First-principles data

With MS2, we obtain for covellite CuS (remark: without LO-TO splitting) a maximum zone-center phonon frequency (no LO-TO splitting) of 458 cm-1. In the lab, CuS (P63/mmc) shows a highest zone-centre phonon of 475 cm⁻¹ (film, Raman spectroscopy).
With B3LYP, we obtain for Li2ZrF6 (P-31m) (remark: without LO-TO splitting) a maximum zone-center phonon frequency (no LO-TO splitting) of 570 cm-1.
With revTPSS, we obtain for NaCl-type YbS (remark: without LO-TO splitting) a maximum zone-center phonon frequency (no LO-TO splitting) of 245 cm-1. In the lab, it shows a zone-centre TO phonon of 199 cm⁻¹ (IR).
Calculations on Pb2KCl5 (P2_1/c, #14) with PBEsol (remark: it relaxed far from the starting structure; without LO-TO splitting) yield a maximum zone-center phonon frequency (no LO-TO splitting) of 213 cm-1.
With MS2, we obtain for CrSc3O6 (R-3, #148) (remark: without LO-TO splitting) a maximum zone-center phonon frequency (no LO-TO splitting) of 696 cm-1.
With HSE06+D3, we obtain for rock-salt EuSe (Fm-3m) (remark: without LO-TO splitting) a maximum zone-center phonon frequency (no LO-TO splitting) of 135 cm-1. Experiment gives it a zone-centre TO phonon of 127.8 cm⁻¹ (cubic, 300 K, IR measurement).
With rVV10, we obtain for zircon-type ScPO4 (I41/amd) (remark: without LO-TO splitting) a maximum zone-center phonon frequency (no LO-TO splitting) of 1013 cm-1.
Calculations on tetragonal BiOBr (P4/nmm) with rev-vdW-DF2 (remark: without LO-TO splitting) yield a maximum zone-center phonon frequency (no LO-TO splitting) of 449 cm-1.
Calculations on alpha-IrLi2O3 with r2SCAN+D3 (remark: without LO-TO splitting) yield a maximum zone-center phonon frequency (no LO-TO splitting) of 635 cm-1. When it is measured, the highest zone-centre phonon is 640 cm⁻¹ (powder, micro-Raman).
With B3LYP, we obtain for galena (PbS) (Fm-3m, #225) (remark: negative for an imaginary frequency, so the structure is unstable in this method; without LO-TO splitting) a maximum zone-center phonon frequency (no LO-TO splitting) of -55 cm-1. Experiment gives it a highest zone-centre phonon of 65 cm⁻¹ (at 300 K).
Calculations on fluorite-type SrCl2 (Fm-3m, #225) with PBE (remark: without LO-TO splitting) yield a maximum zone-center phonon frequency (no LO-TO splitting) of 171 cm-1.
Calculations on chalcopyrite CdSiP2 with PET-OMat, harmonic, on a structure that the potential relaxed and DFT didn't (remark: without LO-TO splitting) yield a maximum zone-center phonon frequency (no LO-TO splitting) of 460 cm-1.
With LAK, we obtain for ZnAl2O4 spinel (Fd-3m) (remark: without LO-TO splitting) a maximum zone-center phonon frequency (no LO-TO splitting) of 788 cm-1. As measured, ZnAl2O4 (Fd-3m) has a highest zone-centre phonon of 758 cm⁻¹ (single crystal, Raman).
Calculations on zinc-blende AlAs (F-43m) with BEEF-vdW (remark: without LO-TO splitting) yield a maximum zone-center phonon frequency (no LO-TO splitting) of 346 cm-1. Experiment gives it a highest zone-centre phonon of 363 cm⁻¹ (zinc blende, Raman).
Calculations on rock-salt LaS (Fm-3m) with revPBE+D3 (remark: without LO-TO splitting) yield a maximum zone-center phonon frequency (no LO-TO splitting) of 273 cm-1.
Calculations on chalcopyrite GaAgTe2 with HSEsol (remark: without LO-TO splitting) yield a maximum zone-center phonon frequency (no LO-TO splitting) of 210 cm-1.
With r2SCAN+D4, we obtain for MgFe2O4 (Imma) (remark: without LO-TO splitting) a maximum zone-center phonon frequency (no LO-TO splitting) of 685 cm-1.
Calculations on tetragonal BiOCl with PBEsol, harmonic, on the crystal relaxed again in that (remark: without LO-TO splitting) yield a maximum zone-center phonon frequency (no LO-TO splitting) of 471 cm-1.
Calculations on AlTi3C2 MAX phase with PBEsol (remark: without LO-TO splitting) yield a maximum zone-center phonon frequency (no LO-TO splitting) of 673 cm-1. When it is measured, the highest zone-centre phonon is 663 cm⁻¹ (by Raman scattering).
Calculations on wurtzite ZnO with r2SCAN+rVV10 (remark: without LO-TO splitting) yield a maximum zone-center phonon frequency (no LO-TO splitting) of 549 cm-1. Experiment gives ZnO (P63mc) a highest zone-centre phonon of 551.7 cm⁻¹ (single crystal, 10 K, inelastic neutron scattering).
With PBE+D3, we obtain for AlTi2C MAX phase (remark: without LO-TO splitting) a maximum zone-center phonon frequency (no LO-TO splitting) of 664 cm-1.
Calculations on Ti3GeC2 (P63/mmc) with rVV10 (remark: without LO-TO splitting) yield a maximum zone-center phonon frequency (no LO-TO splitting) of 643 cm-1. Experimentally, it has a highest zone-centre phonon of 664 cm⁻¹ (highest Raman-active mode, A1g, Raman spectroscopy).
Calculations on Ta4AlC3 (P63/mmc) with r2SCAN (remark: without LO-TO splitting) yield a maximum zone-center phonon frequency (no LO-TO splitting) of 680 cm-1. As measured, it has a highest zone-centre phonon of 685 cm⁻¹ (α, highest Raman-active mode, E1g, Raman spectroscopy).
Calculations on Cs2SO4 (Pnma, #62) with r2SCAN, harmonic (remark: without LO-TO splitting) yield a maximum zone-center phonon frequency (no LO-TO splitting) of 1134 cm-1.
With vdW-DF2, we obtain for Cu3N (Pm-3m, #221) (remark: without LO-TO splitting) a maximum zone-center phonon frequency (no LO-TO splitting) of 542 cm-1. In the lab, Cu3N (cubic anti-ReO3, Pm-3m) shows a highest zone-centre phonon of 629.1 cm⁻¹ (film, FTIR reflectivity and transmissivity).
Calculations on cubic BAs with PBEsol (remark: without LO-TO splitting) yield a maximum zone-center phonon frequency (no LO-TO splitting) of 691 cm-1. Measurements on it find a highest zone-centre phonon of 698 cm⁻¹ (zinc blende, single crystal, 294 K, Raman spectroscopy).
Calculations on spinel Cr2ZnS4 with HSE06 (remark: without LO-TO splitting) yield a maximum zone-center phonon frequency (no LO-TO splitting) of 388 cm-1.
Calculations on schafarzikite (FeSb2O4) with PBE (remark: without LO-TO splitting) yield a maximum zone-center phonon frequency (no LO-TO splitting) of 677 cm-1. Measurements on it find a highest zone-centre phonon of 709 cm⁻¹ (polarised Raman).
Calculations on anosovite-type Ta3N5 with optB88-vdW (remark: without LO-TO splitting) yield a maximum zone-center phonon frequency (no LO-TO splitting) of 875 cm-1. Experiment gives Ta3N5 (orthorhombic Ta3N5, Cmcm) a highest zone-centre phonon of 910 cm⁻¹ (film, 300 K, Raman spectroscopy).
Calculations on SnZnCu2Se4 (I-42m, #121) with BLYP (remark: without LO-TO splitting) yield a maximum zone-center phonon frequency (no LO-TO splitting) of 198 cm-1. In the lab, SnZnCu2Se4 (I-4) shows a highest zone-centre phonon of 236 cm⁻¹ (powder, Raman).
With B3LYP, we obtain for B1 NaBr (remark: without LO-TO splitting) a maximum zone-center phonon frequency (no LO-TO splitting) of 115 cm-1. In experiments on NaBr (Fm-3m), the highest zone-centre phonon is 135 cm⁻¹ (film, far-infrared transmission).
With BLYP, we obtain for rhombohedral Sb2Te3 (R-3m, #166) (remark: it relaxed far from the starting structure; without LO-TO splitting) a maximum zone-center phonon frequency (no LO-TO splitting) of 154 cm-1. In experiments on it, the highest zone-centre phonon is 166.4 cm⁻¹ (Raman).